Computed values

| Crystal | Symmetry | Method | Remark | Calculated band gap [eV] | measured |
|---|---|---|---|---|---|
| tetragonal Sc4Mg3Ag3 | P4/nmm | r²SCAN | - | 0.00 | - |
| orthorhombic Nb3N | Cmcm | r²SCAN | - | 0.00 | - |
| tetragonal NaZnAs | P4/nmm | HSE | - | 1.22 | - |
| orthorhombic boron subarsenide (B6As) | Cmce | HSE | - | 3.73 | B6As (phase not stated): band gap 3.47 eV (indirect) |
| anosovite-type tritantalum pentanitride | - | HSE | - | 2.27 | - |
| monoclinic Sc3BSe6 | C2/m | r2SCAN+rVV10 | - | 0.68 | - |
| GaCr2VN2 | P-6m2 | r²SCAN | - | 0.00 | - |
| monoclinic Ag2Fe4S7 | P21 | HSE | - | 1.22 | - |
| tetragonal BaMgSbF | P4/nmm | HSE | - | 1.75 | - |
| Cu3Zn2O5 | P-1 | r²SCAN | - | 0.59 | - |
| tetragonal Zn2InAsN4 | I-42m | HSE | - | 2.16 | - |
| orthorhombic rhodium orthovanadate (RhVO4) | Cmcm | HSE | - | 2.13 | - |
| monoclinic Dy2PdGeO6 | C2/c | r²SCAN | 4f levels left out | 1.33 | - |
| triclinic K3Na(SeS)(CO3) | P1 | HSE | - | 2.84 | - |
| monoclinic NiW2O6 | P21/c | HSE | - | 1.93 | - |
| monoclinic Y2TiSnO6 | P21/m | r2SCAN+rVV10 | - | 1.61 | - |
| monoclinic RhV2O5 | C2/c | r2SCAN+U | - | 0.00 | - |
| rhombohedral Sc3AlO6 | R-3 | HSE | - | 6.29 | - |
| CoGaNbO6 | P2/c | r2SCAN+U | - | 1.79 | - |
| rhombohedral NaAlGe2Se2 | R3m | HSE | - | 0.00 | - |
| AlSi2C2N | Cmc21 | HSE | - | 3.71 | - |
| hexagonal Fe3Sc5O12 | P-6m2 | r²SCAN | - | 1.42 | - |
| orthorhombic ordered Zr0.5Ti0.5O2 | Cmcm | r²SCAN | - | 3.81 | Zr0.5Ti0.5O2 (alloy, Pbcn): band gap 3.65 eV (diffuse reflectance at room temperature) |
| tetragonal YSbSe | P4/nmm | r2SCAN+D4 | - | 0.00 | - |